Mg3PdAl3Ge2 (P-62m) / r2SCAN / lattice constant a 6.733 Å / lattice constant c 4.016 Å
SrMgAl4 (P-3m1), Ag_{Mg} center, 1-in-9 replacement / r2SCAN / lattice constant a 4.602 Å / lattice constant c 7.305 Å / mean distance from the doped site to its 12 nearest neighbours 3.018 Å / change in volume per atom -0.616 %
TaMnRuGa (F-43m) / r2SCAN / lattice constant a 6.071 Å
Cr4AlB6 (Cmmm), In substituting for Al, 1 in 4 / r2SCAN / lattice constant a 2.939 Å / lattice constant b 21.51 Å / lattice constant c 2.927 Å / mean distance from the doped site to its 2 nearest neighbours 2.350 Å / change in volume per atom 1.890 %
Ga6P2As3Sb (Pmm2) / r2SCAN / lattice constant a 4.010 Å / lattice constant b 12.05 Å / lattice constant c 5.659 Å / density 5.021 g/cm³ / mean distance to the nearest neighbour 2.418 Å / mean distance from P to its 4 nearest neighbours 2.388 Å
CrVO4-type PVO4 (Cmcm) / r2SCAN (remark: not the ground state) / lattice constant a 5.226 Å / lattice constant b 7.790 Å / lattice constant c 6.342 Å [measured: a = 5.232, b = 7.774, c = 6.285 Å (X-ray diffraction, on the paper's own axes)]
AuCuIn (I4mm), Zn_{Cu} center, 1-in-9 replacement / r2SCAN / lattice constant a 3.481 Å / lattice constant c 8.531 Å / mean distance from the doped site to its 10 nearest neighbours 2.843 Å / change in volume per atom 1.075 %
In8GaSn6 (R-3) / PBEsol / lattice constant a 8.438 Å / lattice constant c 18.98 Å / density 7.236 g/cm³ / mean distance to the nearest neighbour 3.081 Å / shortest distance between two atoms 2.979 Å
Ba8Sb4OH2 (I4/mmm) / r2SCAN / lattice constant a 5.214 Å / lattice constant c 37.99 Å [measured: a = 5.153, c = 37.917 Å (X-ray diffraction)]
TiCuAl2 (Cm), W_{Ti} center, 1-in-9 replacement / r2SCAN / lattice constant a 4.838 Å / lattice constant b 2.796 Å / lattice constant c 8.989 Å / mean distance from the doped site to its 12 nearest neighbours 2.756 Å / change in volume per atom -0.275 %
MgPd5Te (P4/mmm), Cl_{Te} center, 1-in-4 replacement / r2SCAN / lattice constant a 4.011 Å / lattice constant c 7.325 Å / mean distance from the doped site to its 8 nearest neighbours 2.659 Å / change in volume per atom -0.776 %
La4GaSb (C2/c) / r2SCAN / lattice constant a 9.040 Å / lattice constant b 14.42 Å / lattice constant c 6.312 Å